1. ZrO2 (space group #12): DFT (PBEsol) volume 14.7 Å^3/atom [experiment: ZrO2 (P21/c): volume 11.72 Å³/atom (diffraction)]
2. Sr2SeTe (space group #160): PET-MAD-S 1.6+D3(BJ) (machine-learned potential) volume 45.3 Å^3/atom
3. Fr2Cd2BrCl5 (space group #38): r2SCAN meta-GGA CBM effective mass 0.39 mₑ
4. WMo2Cr (space group F-43m): DFT (PBEsol) v_L (polycrystal) 6.092 km/s, polycrystalline shear wave velocity 3.214 km/s, Debye temperature from elastic constants 439.3 K
5. InGa5Sb6 (space group #146): DFT (PBEsol) calculated bandgap 0.00 eV
6. YP2 (space group #191): DFT-LDA lowest optical-branch frequency at the BZ center (negative for an imaginary mode) 116.3 cm-1
7. Sc3C2 (space group #164), 15 GPa: r2SCAN meta-GGA lattice constant a 3.386 Å, lattice parameter c 6.688 Å, mass per unit volume 3.972 g/cm3, mean nearest-neighbour distance 2.208 Å, shortest Sc–neighbor distance in the first coordination shell 2.160 Å, distance from scandium to the furthest atom in its first coordination sphere 2.400 Å
8. K2NaLiCu4Se4 (space group C2/m): r2SCAN+D3(BJ) CBM effective mass 0.13 mₑ
9. In3GaPSb3 (space group Amm2): MACE-MPA-0 (machine-learned potential) E_form -0.10 eV atom⁻¹
10. KRhSe2 (space group #160), +3% (0001) biaxial strain: DFT (PBEsol) (remark: without LO-TO splitting) highest Γ-point phonon frequency 231 cm-1
11. Ga3P2As (space group I-4m2), -1% biaxial strain in the (001) plane: PET-OMat-S (machine-learned potential) volume 21.5 Å^3/atom
12. Cs4AuCl3 (space group #221): r2SCAN+SOC volume 44.0 Å^3/atom